{"compound": "Ge3Si3P4As2", "system": "S_As (next to 2 Ge and 1 Si) in a sheet, 1 of 6 replaced", "method": "PBEsol", "calculated widest band gap in the vicinity of the Fermi level [eV]": 1.320, "calculated energy gap between occupied and unoccupied states [eV]": 0.000}
{"compound": "Si3Ge3N8", "space_group": "Pm", "method": "HSE06+D3(BJ)", "calculated widest band gap in the vicinity of the Fermi level [eV]": 4.880, "calculated energy gap between occupied and unoccupied states [eV]": 4.880}
{"compound": "WS2", "system": "neutral S vacancy in a sheet, 36-atom cell", "method": "HSE06", "calculated widest band gap in the vicinity of the Fermi level [eV]": 1.888, "calculated energy gap between occupied and unoccupied states [eV]": 1.888}
{"compound": "WSeTe", "space_group": "P63mc", "method": "PBE", "calculated widest band gap in the vicinity of the Fermi level [eV]": 0.694, "calculated energy gap between occupied and unoccupied states [eV]": 0.694}
{"compound": "WMoS4", "space_group": "P-6m2", "system": "neutral F interstitial, 24-atom cell", "method": "optB88-vdW", "calculated widest band gap in the vicinity of the Fermi level [eV]": 0.730, "calculated energy gap between occupied and unoccupied states [eV]": 0.000, "expt.": "undoped WMoS4 (alloy, P63/mmc): band gap 1.4 eV (photoluminescence at ambient conditions)"}
{"compound": "orthorhombic MgSiN2", "space_group": "Pna21", "method": "r²SCANh", "calculated widest band gap in the vicinity of the Fermi level [eV]": 5.348, "calculated energy gap between occupied and unoccupied states [eV]": 5.348, "expt.": "band gap 5.6 eV (wurtzite-type superstructure, orthorhombic, powder, X-ray absorption and emission spectroscopy)"}
{"compound": "Sn2ZrSSe5", "space_group": "P3m1", "system": "In_Sn (site 2 of 2), 1 of 8 replaced", "method": "HSE06", "calculated widest band gap in the vicinity of the Fermi level [eV]": 0.709, "calculated energy gap between occupied and unoccupied states [eV]": 0.000, "total spin magnetic moment of the cell [μ_B]": 1, "largest atomic spin magnetic moment [μ_B]": 0.127}
{"compound": "GaAl3O6", "space_group": "R3", "system": "neutral O vacancy (site 1 of 2), 40-atom cell", "method": "PBE", "calculated widest band gap in the vicinity of the Fermi level [eV]": 3.723, "calculated energy gap between occupied and unoccupied states [eV]": 3.723, "expt.": "GaAl3O6 (alloy, R-3c): band gap 7.88 eV (film, XPS energy-loss onset)"}
{"compound": "NaBiS2", "space_group": "R-3m", "system": "Se substituting for S, 1 in 14", "method": "PBE", "calculated widest band gap in the vicinity of the Fermi level [eV]": 1.435, "calculated energy gap between occupied and unoccupied states [eV]": 1.435, "expt.": "NaBiS2 (alloy, Fm-3m): band gap 1.4 eV (nanostructure, optical absorption)"}
{"compound": "beta-Si3N4", "space_group": "P63/m", "system": "O substituting for N (site 2 of 2), 1 in 16", "method": "LDA", "calculated widest band gap in the vicinity of the Fermi level [eV]": 3.554, "calculated energy gap between occupied and unoccupied states [eV]": 0.000, "expt.": "undoped Si3N4 (amorphous): band gap 5.0 eV (298 K)"}
{"compound": "PtCs2Cl3F3", "space_group": "Fmm2", "system": "V_Cl^{0} (site 2 of 2), 36-atom simulation cell", "method": "r²SCAN+rVV10", "calculated widest band gap in the vicinity of the Fermi level [eV]": 1.725, "calculated energy gap between occupied and unoccupied states [eV]": 1.725}
{"compound": "SnSi3Ge4", "space_group": "P-43m", "method": "optB88-vdW", "calculated widest band gap in the vicinity of the Fermi level [eV]": 0.316, "calculated energy gap between occupied and unoccupied states [eV]": 0.316}
{"compound": "MgZn5O6 (magnesium zinc oxide)", "space_group": "P3m1", "system": "V_O^{0} (site 4 of 6), 36-atom simulation cell", "method": "PBE+D3(BJ)", "calculated widest band gap in the vicinity of the Fermi level [eV]": 1.147, "calculated energy gap between occupied and unoccupied states [eV]": 1.147}
{"compound": "rock-salt PbTe", "system": "V_Pb^{0}, 32-atom simulation cell", "method": "PBEsol", "remark": "doubtful: the moment doesn't fit the electron count, so bands are partly filled on this k-mesh", "calculated widest band gap in the vicinity of the Fermi level [eV]": 0.598, "calculated energy gap between occupied and unoccupied states [eV]": 0.000, "expt.": "undoped PbTe (rock salt, Fm-3m): band gap 0.31 eV (300 K)"}
{"compound": "Cs2YAgF6", "space_group": "Fm-3m", "system": "Cd substituting for Ag, 1 in 4", "method": "r2SCAN", "calculated widest band gap in the vicinity of the Fermi level [eV]": 2.626, "calculated energy gap between occupied and unoccupied states [eV]": 0.315}
{"compound": "Ge3N4", "space_group": "I-43d", "system": "Sn substituting for Ge, 1 in 12", "method": "SCAN", "calculated widest band gap in the vicinity of the Fermi level [eV]": 1.592, "calculated energy gap between occupied and unoccupied states [eV]": 1.592}
{"compound": "Al2Ga2GeO8", "space_group": "C2/m", "method": "PBEsol", "calculated widest band gap in the vicinity of the Fermi level [eV]": 2.975, "calculated energy gap between occupied and unoccupied states [eV]": 2.975}
{"compound": "AlPb2TaO6 (aluminum lead tantalum oxide)", "space_group": "Pmm2", "system": "V_O^{0} (site 4 of 5), 40-atom simulation cell", "method": "PBEsol", "calculated widest band gap in the vicinity of the Fermi level [eV]": 1.085, "calculated energy gap between occupied and unoccupied states [eV]": 0.000}
{"compound": "Ga5AlP2As4", "space_group": "Pm", "system": "neutral Al-on-P antisite (next to 1 Al and 3 Ga), 24-atom cell", "method": "r²SCAN+D3(BJ)", "calculated widest band gap in the vicinity of the Fermi level [eV]": 0.304, "calculated energy gap between occupied and unoccupied states [eV]": 0.000}
{"compound": "Ba2H3NO6", "space_group": "P-62m", "system": "Na_Ba, 1 of 4 replaced", "method": "HSE06", "remark": "doubtful: a reported test of magnetic order or of stability may not show what is said of it", "calculated widest band gap in the vicinity of the Fermi level [eV]": 3.851}
{"compound": "ordered Sn0.5Ge0.5O2", "space_group": "Cmmm", "system": "V_Sn^{0}, 24-atom simulation cell", "method": "r²SCAN+D3(BJ)-ATM", "calculated widest band gap in the vicinity of the Fermi level [eV]": 1.019, "calculated energy gap between occupied and unoccupied states [eV]": 0.000}
{"compound": "SiO2", "space_group": "I-4", "system": "B_Si, 1 of 12 replaced", "method": "HSE06@PBE", "calculated widest band gap in the vicinity of the Fermi level [eV]": 6.057, "calculated energy gap between occupied and unoccupied states [eV]": 1.034, "total spin magnetic moment of the cell [μ_B]": 1, "largest atomic spin magnetic moment [μ_B]": 0.168, "expt.": "undoped SiO2 (amorphous, fused silica): band gap 8.9 eV"}
{"compound": "Li6ZnO4 (lithium zinc oxide)", "space_group": "P42/nmc", "system": "H_i^{0}, 44-atom simulation cell", "method": "HSE06@PBE", "calculated widest band gap in the vicinity of the Fermi level [eV]": 3.767, "calculated energy gap between occupied and unoccupied states [eV]": 1.030, "total spin magnetic moment of the cell [μ_B]": 1, "largest atomic spin magnetic moment [μ_B]": 0.159}
{"compound": "In5AlP6 (indium aluminum phosphide)", "space_group": "Pm", "system": "As_P (site 3 of 6), 1 of 12 replaced", "method": "HSE06@PBE", "calculated widest band gap in the vicinity of the Fermi level [eV]": 1.305, "calculated energy gap between occupied and unoccupied states [eV]": 1.305}
{"compound": "SnTiSrBaO6", "space_group": "Pmm2", "system": "H_i^{0}, 30-atom simulation cell", "method": "HSE06", "calculated widest band gap in the vicinity of the Fermi level [eV]": 3.507, "calculated energy gap between occupied and unoccupied states [eV]": 0.862, "total spin magnetic moment of the cell [μ_B]": 1, "largest atomic spin magnetic moment [μ_B]": 0.491}
{"compound": "Sn2TiO4 (tin titanium oxide)", "space_group": "P42/mbc", "method": "PBE", "calculated widest band gap in the vicinity of the Fermi level [eV]": 1.262, "calculated energy gap between occupied and unoccupied states [eV]": 1.262, "expt.": "optical gap 1.5 eV (roughly, the onset of the photovoltage, at an unstated temperature, by surface photovoltage spectroscopy, on a powder)"}
{"compound": "CaPbF4", "space_group": "P21/m", "system": "O substituting for F (site 1 of 4), 12.5% O", "method": "PBE+D3", "calculated widest band gap in the vicinity of the Fermi level [eV]": 3.167, "calculated energy gap between occupied and unoccupied states [eV]": 0.017}
{"compound": "Mg6As2BiSb", "space_group": "Fmm2", "system": "neutral Mg vacancy (10-fold site), 30-atom cell", "method": "PBE", "calculated widest band gap in the vicinity of the Fermi level [eV]": 0.315, "calculated energy gap between occupied and unoccupied states [eV]": 0.315}
{"compound": "wurtzite AlP", "space_group": "P63mc", "system": "H_i^{0}, 36-atom simulation cell", "method": "r2SCAN", "calculated widest band gap in the vicinity of the Fermi level [eV]": 2.144, "calculated energy gap between occupied and unoccupied states [eV]": 0.000, "expt.": "undoped AlP (zincblende, F-43m): band gap 2.45 eV (298 K, indirect)"}
{"compound": "Si2C3", "space_group": "I-4m2", "method": "PBEsol", "calculated widest band gap in the vicinity of the Fermi level [eV]": 0.996, "calculated energy gap between occupied and unoccupied states [eV]": 0.996}
{"compound": "schafarzikite-type ZnSb2O4", "system": "Mn_Zn, 1 of 4 replaced", "method": "PBE", "calculated widest band gap in the vicinity of the Fermi level [eV]": 0.798, "calculated energy gap between occupied and unoccupied states [eV]": 0.543}
{"compound": "CaCN2", "space_group": "R-3m", "system": "Ga_C, 1 of 8 replaced", "method": "LDA", "calculated widest band gap in the vicinity of the Fermi level [eV]": 2.886, "calculated energy gap between occupied and unoccupied states [eV]": 0.000}